r2SCAN+U predicts that Ra2CoF6 (I4/mmm, no. 139) has a ΔH_f of -3.54 eV atom⁻¹. In the lab, TaCr2 (Fd-3m) shows a formation enthalpy of -26.99 kJ/mol (298 K, heat capacity combined with earlier thermochemical measurements). r2SCAN gives TaCr2 (P63/mmc) a ΔH_f of 0.07 eV atom⁻¹. r2SCAN gives LaCeRu4 (F-43m, no. 216) a ΔH_f of -0.19 eV atom⁻¹. Measurements on TeO3 (R-3c) find a formation enthalpy of -348 kJ/mol (298 K). PBE predicts that TeO3 (tellurium trioxide) (Fddd, no. 70) has a ΔH_f of -0.76 eV atom⁻¹. r2SCAN gives Sr5Ni2O4Cl6 (I4/mmm) a ΔH_f of -2.45 eV atom⁻¹. Experiment gives BeF2 (P3121) a formation enthalpy of -1026.8 kJ/mol (quartz type, 298 K). r2SCAN gives α-quartz beryllium fluoride a ΔH_f of -3.50 eV atom⁻¹. As measured, HfF4 (monoclinic, C2/c) has a formation enthalpy of -461.4 kcal/mol (298 K). r2SCAN predicts that HfF4 (hafnium tetrafluoride) (I4/mmm, no. 139) has a ΔH_f of -3.99 eV atom⁻¹. r2SCAN+rVV10 gives Bi2BrCl (C2/m, no. 12) a ΔH_f of -0.57 eV atom⁻¹. r2SCAN gives double perovskite La2MgGeO6 a ΔH_f of -3.12 eV atom⁻¹. When MoTe2 (P21/m) is measured, the formation enthalpy is -84 kJ/mol, or -0.2902 eV/atom (powder, 298.15 K, quoted from O'Hare and Hope). r2SCAN+D4 gives MoTe2 (P21/m) a ΔH_f of -0.30 eV atom⁻¹. r2SCAN predicts that FeCoAs4 (P2/m, no. 10) has a ΔH_f of -0.21 eV atom⁻¹. r2SCAN+rVV10 predicts that LuHBr2 (P21/m) has a ΔH_f of -1.58 eV atom⁻¹. r2SCAN predicts that ordered ReO3-type FeZrF6 has a ΔH_f of -3.39 eV atom⁻¹. r2SCAN+rVV10 gives Cs2CrSiN4 (F-43m, no. 216) a ΔH_f of -0.75 eV atom⁻¹. r2SCAN predicts that Li2Cu3MgO6 (P-1, no. 2) has a ΔH_f of -1.45 eV atom⁻¹. PBE gives CeTa2B2N2 (R-3m, no. 166) a ΔH_f of -1.02 eV atom⁻¹. r2SCAN predicts that Al2(CN2)3 (C2/m) has a ΔH_f of -0.51 eV atom⁻¹. HSE06 gives Ca3BN3 (P4/mmm, no. 123) a ΔH_f of -1.08 eV atom⁻¹. r2SCAN predicts that SrNi2 (P63/mmc, no. 194) has a ΔH_f of 0.12 eV atom⁻¹. r2SCAN+D4 gives (C4H8O2)(Cl2) (C2/m, no. 12) a ΔH_f of -0.32 eV atom⁻¹. r2SCAN predicts that CaCu4Ga (P-6m2, no. 187) has a ΔH_f of -0.21 eV atom⁻¹. r2SCAN+U gives CsFeCrF6 (Imma, no. 74) a ΔH_f of -2.95 eV atom⁻¹. r2SCAN predicts that Li3N-type sodium nitride has a ΔH_f of 0.21 eV atom⁻¹. r2SCAN predicts that OsBe2B3 (R3m) has a ΔH_f of 0.11 eV atom⁻¹. r2SCAN predicts that Li3NdAs2 (P-3m1) has a ΔH_f of -1.16 eV atom⁻¹. r2SCAN gives BaPd2Zn3 (Cmcm, no. 63) a ΔH_f of -0.51 eV atom⁻¹. r2SCAN predicts that Na2GeTaO5F (Pc, no. 7) has a ΔH_f of -2.52 eV atom⁻¹. r2SCAN predicts that Tl2BrCl (R-3m) has a ΔH_f of -1.07 eV atom⁻¹. In the lab, LiBr (NaCl type, Fm-3m) shows a formation enthalpy of -83.9 kcal/mol (298 K). r2SCAN+D4 gives wurtzite LiBr (P63mc) a ΔH_f of -1.74 eV atom⁻¹. r2SCAN+D4 gives Hg2IBr (I4mm) a ΔH_f of -0.41 eV atom⁻¹. r2SCAN gives Mo6ReMn (I4/mmm, no. 139) a ΔH_f of 0.04 eV atom⁻¹. r2SCAN+U+rVV10 predicts that CoRu2O6 (P-31m, no. 162) has a ΔH_f of -1.16 eV atom⁻¹.